{"compound": "Au4Se4BrCl3", "space_group": "P1, #1", "method": "r2SCAN+D3(BJ)", "mean nearest-neighbor distance dNN(Br) [Å]": 2.441}
{"compound": "SrIrSn", "space_group": "P4/nmm, #129", "method": "SevenNet-l3i5 (machine-learned potential)", "frequency of the lowest Γ-point optical mode (negative values denote imaginary frequencies) [1/cm]": -26.76}
{"compound": "Hg3As2Cl2", "space_group": "P-1, #2", "method": "LDA", "remark": "doubtful", "electron effective mass m* [m_e]": 0.16}
{"compound": "hexagonal magnesium boronitride", "system": "biaxially strained by +1% in the (11-20) plane, cell otherwise fixed", "method": "GGA-PBEsol", "calculated Eg (direct) [eV]": 1.285}
{"compound": "CuNiSn", "space_group": "P4/nmm", "method": "WC", "mean density of states in a window of roughly ±0.2 eV centred on EF [states/eV per atom]": 0.577}
{"compound": "Rb2PdS2", "space_group": "Immm, #71", "system": "cell parameters taken from K2PdS2", "method": "r²SCAN", "mean nearest-neighbour distance [Å]": 2.722, "⟨d⟩ from the Rb site to its 17 NNs [Å]": 3.637}
{"compound": "ZrSn2S2Se4", "space_group": "P3m1, #156", "method": "r2SCAN+D3(BJ)", "electron effective mass m* [m_e]": 0.49}
{"compound": "FeRh4Ge3", "space_group": "P4/mmm, #123", "method": "HSEsol", "calculated band gap Eg [eV]": 0.00}
{"compound": "CsCaInBr2Cl4", "space_group": "C2, #5", "method": "HSE06+BSE", "EB of the lowest-lying direct exciton [eV]": 1.694, "E_opt (first bright exciton) [eV]": 3.591, "RI at 589 nm (incl. excitons)": 1.830}
{"compound": "Ca2MgPd2", "space_group": "Immm, #71", "system": "(001) plane strained biaxially by +2.4%", "method": "r²SCAN", "remark": "without LO-TO splitting", "highest optical phonon frequency at Γ [1/cm]": 251}
{"compound": "cuprite red copper oxide", "method": "LAK", "V/N [A^3/atom]": 13.6, "experiment": "volume 12.97 Å³/atom (diffraction)"}
{"compound": "LaZrPd2Sb2", "space_group": "P-3m1, #164", "method": "SevenNet-0 (machine-learned potential)", "remark": "without LO-TO splitting", "highest optical phonon frequency at Γ [1/cm]": 171}